Simulation summary

Compound, Symmetry, Case, Method, Remark, Result, measured
Al₄SSe₃, "P3m1, trigonal", -, PBEsol, doubtful: it includes the strain energy of another functional's geometry, E_form -0.71 eV per atom, -
NaTe₂Yb, "R3̄m, rhombohedral", -, PBEsol, -, min. optical phonon freq. at Γ (imag. as negative) 94.76 cm⁻¹; mean electronic dielectric constant ε_∞ 7.748; orientationally averaged refractive index in the long-wavelength limit 2.784; Δn (n_e − n_o) -0.463, -
PbTe₂Zn, "R3̄m, rhombohedral", -, PBEsol, -, E_form -0.23 eV per atom, -
HfMoCN, P3m1, -, PBEsol, -, D(E) averaged from about 0.2 eV below to about 0.2 eV above E_F 0.776 states/eV per atom; average v_F 2.967 10⁵ m/s, -
LuZrNO2, Pmma, -, HSE06@PBE, -, computed E_gap 1.96 eV, -
Ba₂CrO₅V, "Cc, monoclinic", -, PBE+U, -, largest atomic spin magnetic moment 2.810 Bohr magnetons, -
MnBi, P63/mmc, at 3 GPa, PBEsol, -, mean atomic volume 20.8 A^3/atom, MnBi (P63/mmc) at ambient pressure: volume = 24.50 Å³/atom (diffraction)
GeNiPd, "P4/nmm, tetragonal", -, PBEsol, -, length of lattice vector a 3.582 angstrom; c-axis lattice parameter 6.213 angstrom; theoretical density 9.902 g/cm^3; avg. NN distance r_NN 2.386 angstrom, "a = 3.595, c = 6.272 Å (PbFCl type, X-ray diffraction), density = 9.74 g/cm³ (PbFCl type, X-ray density, X-ray diffraction)"
antimony(III) oxide, "Fd3̄m, cubic", -0.5% biaxial strain in the (001) plane, r²SCAN+D3(BJ), -, mean atomic volume 16.8 A^3/atom, unstrained Sb2O3 (Fd-3m): volume = 17.34 Å³/atom (diffraction)
CdSSe₂Zn₂, "Cm, monoclinic", -1% uniaxial strain along [100], PBEsol, -, E_strain 0.558 meV/atom; applied uniaxial stress (σ > 0 for tension) -0.765 GPa, -
tungsten sulfoselenide, "P3̄m1, trigonal", -1.2% uniaxial strain along [1-100], PBE+D3(BJ), -, hole effective mass (harmonic mean over directions) 0.729 m0; E_strain 1.926 meV/atom; applied uniaxial stress (σ > 0 for tension) -2.706 GPa, -
NaAuH2O2, Pm, at 8 GPa, PBEsol, -, maximum first-shell O–neighbour separation r_max 0.995 angstrom; ΔV/V_0 -13.20 %, -